## ordered LiSn0.5Ge0.5Te2 (Fmm2)
PET-OMat-S (machine-learned potential) results
bulk modulus B0: 17 GPa

## Mg4 Rb1 Sb3 (P4/mmm), P = 2 GPa
r²SCAN results
remark: without LO-TO splitting
highest-frequency Γ mode without LO–TO splitting: 290 cm-1

## Ga1 Sn1 Zn5 (P4/mmm)
HSE results
computed energy band gap: 0.00 eV

## beta-Ga2O3, +1% isotropic strain within the (001) plane
GGA-PBEsol results
remark: without LO-TO splitting
highest-frequency Γ mode without LO–TO splitting: 728 cm-1
expt.: unstrained Ga2O3 (beta (monoclinic), C2/m): highest zone-centre phonon = 766.2 cm⁻¹ (single crystal, Raman spectroscopy)

## Ag1 Au2 Zn1 (P4/mmm), P = 6 GPa
PET-MAD-S 1.6 (machine-learned potential) results
minimum optical phonon frequency ω_min at the Γ point (imaginary modes negative): 65.66 cm-1

## ordered PbGe0.5Sn0.5 (Pmm2)
HSE results
average volume per atom: 35.2 Å^3/atom

## Hf1 N4 Nb1 Ti2 (Pmm2)
GGA-PBEsol results
remark: without LO-TO splitting
highest-frequency Γ mode without LO–TO splitting: 720 cm-1

## Mg1 O3 Si1 (C2/m)
r²SCAN results
bulk modulus B0: 145 GPa
expt.: Mg1 O3 Si1 (perovskite, Pnma): bulk modulus = 261 GPa (powder, 300 K, Birch-Murnaghan fit to XRD P-V-T data)

## Nb1 Pd1 Si1 (P6_3/mmc)
HSE results
computed energy band gap: 0.00 eV

## Pd2 Si1 (Fm-3m)
MACE-MPA-0 (machine-learned potential) results
bulk modulus B0: 137 GPa

## Mn1 Pb1 Sc1 (P6_3/mmc)
vdW-DF results
total magnetic moment per atom: 0.98 μB per atom

## Ag1 Ir1 Sc2 (P4/mmm)
HSE results
Debye temperature ΘD from the average sound velocity: 314.2 K

## spinel Mg2GeO4
HSE results
lattice parameter a: 8.247 angstrom
crystallographic density Dx: 4.387 g/cm^3
mean nearest-neighbour distance: 1.861 angstrom
shortest Ge–neighbor distance in the first coordination shell: 1.779 angstrom
distance from Ge to its farthest first-shell neighbor: 1.779 angstrom
expt.: a = 8.255 Å (spinel), density = 4.389 g/cm³ (spinel, single crystal, 298 K)

## Au2 Ge2 Sc1 Y1 (P3m1), -0.8% isotropic strain within the (0001) plane
PET-OMat-S (machine-learned potential) results
average volume per atom: 19.9 Å^3/atom

## ordered CaIn0.5Ga0.5N (P4mm), P = 6 GPa
PET-OMat-S (machine-learned potential) results
remark: without LO-TO splitting
highest-frequency Γ mode without LO–TO splitting: 697 cm-1

## Al3 Cu2 Pd1 Sc2 Zr1 (Amm2)
r²SCAN results
density of states within about 0.2 eV of the Fermi energy: 0.640 states/eV per atom

## ordered HgS0.25Se0.25Te0.5 (I-42m), under uniaxial strain of +1.2% in the [110] direction
GGA-PBEsol results
minimum optical phonon frequency ω_min at the Γ point (imaginary modes negative): 17.83 cm-1

## Pd3 Zn1 (I4/mmm)
HSE results
minimum optical phonon frequency ω_min at the Γ point (imaginary modes negative): 127.9 cm-1

## TaAl3 (Pm-3m)
EAM (force field) results
remark: without LO-TO splitting
highest-frequency Γ mode without LO–TO splitting: 292 cm-1

## ordered In0.4Al0.6P0.8As0.2 (Imm2)
PET-OMat-S+D3(BJ) (machine-learned potential) results
Voigt–Reuss–Hill shear modulus: 38.49 GPa
Hill Young's modulus EH: 98.66 GPa
νH: 0.282
empirical Vickers hardness estimate: 5.812 GPa
longitudinal sound velocity vl (polycrystalline): 5.819 km s⁻¹
polycrystalline shear wave velocity: 3.208 km s⁻¹

## Ca1 O8 Ti1 V2 (I-4m2)
r²SCAN results
E_form: -2.82 eV/atom

## Cu1 S2 Y1 (P2/m)
PET-OMat-S (machine-learned potential) results
E_form: -1.39 eV/atom

## As1 Ga1 N2 Sb2 (P3m1), in the In2GaN2As lattice
HSE results
density of states within about 0.2 eV of the Fermi energy: 0.287 states/eV per atom

## NaRb2TlF6 (R-3), -2.25% biaxial strain in the (0001) plane
HSE06+BSE results
lowest direct exciton binding energy: 1.992 eV
lowest bright exciton energy: 4.052 eV
refractive index n at 589 nm with electron-hole interaction: 1.605

## O8 Pt4 Sr1 (R-3m)
GGA-PBEsol results
density of states within about 0.4 eV of the Fermi energy: 0.696 states/eV per atom

## AlInPBi (Pmm2)
PET-MAD-S 1.6 (machine-learned potential) results
remark: without LO-TO splitting
highest-frequency Γ mode without LO–TO splitting: 362 cm-1

## Mo1 Si1 W2 (Ama2), in the V2MoSi lattice
r²SCAN results
density of states within about 0.2 eV of the Fermi energy: 0.375 states/eV per atom

## LiNiTe2 (R-3m)
GGA-PBEsol results
minimum optical phonon frequency ω_min at the Γ point (imaginary modes negative): 88.59 cm-1
basal-plane ρe-ph at 300 K: 31.22 μΩ cm
300 K lattice-scattering resistivity along c: 46.28 μΩ cm
total EPC strength λ: 0.676
electron mean free path (EMFP) at 300 K: 3.494 nm

## Cd1 Hg2 S5 Se1 Zn3 (Cm)
r²SCAN results
average volume per atom: 23.0 Å^3/atom

## stannite Cu2ZnGeSe4 (I-42m), under uniaxial strain of -2.4% in the [100] direction
LDA results
minimum optical phonon frequency ω_min at the Γ point (imaginary modes negative): 61.33 cm-1

## KLi2As (R-3m)
r²SCAN results
average electron effective mass: 0.24 m_0

## Ba1 Ga3 In1 (I-4m2)
r²SCAN results
computed energy band gap: 0.00 eV